DFT results

We ran LDA on tetragonal VCr7 (I4/mmm) (at 6 GPa) and found that its mean atomic volume is 10.8 Å³/atom.

We ran SOGGA11 on Pd3InSn2 (P-6m2) (at 3 GPa) and found that its mean atomic volume is 20.4 Å³/atom.

When orthorhombic Pd3Al5 (Pmmm) is calculated with MS-PBEl, the mean atomic volume is 14.7 Å³/atom.

We ran GGA-PBEsol on tetragonal Nb3Cr5C4 (P4mm) (no spin) and found that its mean atomic volume is 10.9 Å³/atom.

We ran SevenNet-l3i5 (machine-learned potential) on orthorhombic Cu2ZnGeS2Se2 (Fmm2) and found that its mean atomic volume is 20.7 Å³/atom.

We ran PBEsol+D3(BJ) on cubic Cs2RbAsF6 (Fm-3m) and found that its mean atomic volume is 20.1 Å³/atom.

We ran MS1 on trigonal In2AlPAs2 (P3m1) and found that its mean atomic volume is 25.9 Å³/atom.

We ran r²SCAN on tetragonal BaPtIrSi2 (I-4m2) and found that its mean atomic volume is 21.2 Å³/atom.

We ran r²SCAN on tetragonal Rh4LiGaGe2 (P4/mmm) and found that its mean atomic volume is 13.2 Å³/atom.

In experiments on LuFe2O4 (R-3m), the volume is 12.34 Å³/atom (diffraction). When rhombohedral LuFe2O4 (R-3m) is calculated with GGA-PBEsol, the mean atomic volume is 12.0 Å³/atom.

When tetragonal LaNiGa3 (I4mm) (-0.75% uniaxial strain along [001]) is calculated with GGA-PBEsol, the mean atomic volume is 18.2 Å³/atom.

When orthorhombic Mn3FePd2Ni6 (Pmm2) is calculated with MACE-MPA-0 (machine-learned potential), the mean atomic volume is 12.5 Å³/atom.

We ran MACE-MPA-0 (machine-learned potential) on tetragonal Hf8NiPd (P4/mmm) (-1% uniaxial strain along [110]) and found that its mean atomic volume is 20.1 Å³/atom.

When SrPtAl2 (P21/m) is calculated with r²SCAN, the mean atomic volume is 22.3 Å³/atom.

When monoclinic Ir7Al3 (C2/m) (+1% biaxial strain in the (010) plane) is calculated with GGA-PBEsol, the mean atomic volume is 14.0 Å³/atom.

When Cd4La3CePd8 (R-3m) is calculated with r²SCAN, the mean atomic volume is 21.8 Å³/atom.

When monoclinic C6N6O3 (P21) (at 4 GPa) is calculated with r2SCAN+D3(BJ), the mean atomic volume is 10.7 Å³/atom.

We ran r²SCAN on rhombohedral SnGeSe2 (R-3m) and found that its mean atomic volume is 24.6 Å³/atom.

When rhombohedral CdHg3MgTe5 (R3m) (at 3 GPa) is calculated with r²SCAN, the mean atomic volume is 32.9 Å³/atom.

In the lab, N2O5 (P63/mmc) at ambient pressure shows a volume of 11.89 Å³/atom (diffraction). When nitronium nitrate (N2O5) (at 1 GPa) is calculated with r2SCAN+D4, the mean atomic volume is 11.0 Å³/atom.

Experimentally, P (Cmce) has a volume of 19.03 Å³/atom (293 K, diffraction). We ran r2SCAN+D3(BJ) on rhombohedral P (R-3m) and found that its mean atomic volume is 18.0 Å³/atom.

When triclinic TaNb2MoC4 (P-1) (C2/m order) is calculated with GGA-PBEsol, the mean atomic volume is 10.8 Å³/atom.

When LaPdAs (P-6m2) is calculated with HSE, the mean atomic volume is 22.3 Å³/atom.

We ran PET-OMat-S+D3(BJ) (machine-learned potential) on triclinic C2H6N10S2 (P-1) (at 4.5 GPa) and found that its mean atomic volume is 9.0 Å³/atom.

When monoclinic Ru2GeSi (P21) (+1.2% biaxial strain in the (010) plane) is calculated with r2SCAN+rVV10, the mean atomic volume is 13.8 Å³/atom.

When trigonal Mg3Zn3Se5Te (P3m1) is calculated with SevenNet-0 (machine-learned potential), the mean atomic volume is 26.3 Å³/atom.

We ran r²SCAN on triclinic Cu2Al2SSe3 (P1) and found that its mean atomic volume is 20.7 Å³/atom.

When rhombohedral HfNb2WC3 (R3m) (at 3 GPa) is calculated with r²SCAN, the mean atomic volume is 12.3 Å³/atom.

When orthorhombic La2AsN (Imma) is calculated with r²SCAN, the mean atomic volume is 24.1 Å³/atom.

When rhombohedral Ta3W5 (R32) is calculated with GGA-PBEsol, the mean atomic volume is 16.6 Å³/atom.

We ran GGA-PBEsol on rhombohedral KNi2IO6 (R3) (remark: not the ground state; doubtful: the run may have ended in a false, metastable or unconverged electronic or spin state) and found that its mean atomic volume is 11.9 Å³/atom.

We ran PET-OMat-S (machine-learned potential) on orthorhombic Ti2MoN3 (Immm) (at 3 GPa) and found that its mean atomic volume is 9.7 Å³/atom.